Formula	Space group	Case	measured	Functional	Result
cubic Sc4SiTe3	Pm-3m, no. 221	-	-	r²SCAN+rVV10	theoretical E_g 0.0 eV
monoclinic Cr3Se4	C2/m	-	-	r²SCAN, with independent particles	imaginary refractive index k of the film at 365 nm 1.44; n_film(365 nm) 2.88
Na5Ag2Tl5	R-3m	(10-17) surface	-	r2SCAN	surface energy σ 0.4 J m-2
MnTiO3-I	-	-	-	r²SCAN+U	phonon mean free path at 50% cumulative lattice thermal conductivity at 300 K (BTE, r2SCAN+U) 46.8 nm; Γ_4ph/Γ_total of heat-carrying phonons at 300 K (r2SCAN+U, BTE) 7.0 %
orthorhombic Ag3Sb	Pmmn, no. 59	-	volume = 19.03 Å³/atom (diffraction)	r2SCAN	cell volume per atom 19 Å^3/atom
monoclinic NbNi2Te3	P21/m, no. 11	(10-1) face, without spin polarization	-	r²SCAN+rVV10	surface energy σ 0.2 J m-2
Ta3Re	Fm-3m	-	-	r2SCAN	bulk elastic modulus 250 GPa
Cr2TeO6	P42/mnm	-	-	r²SCAN+U	theoretical density 5.79 g cm⁻³; formation energy ΔE_cp relative to the most competing phases -124 meV per atom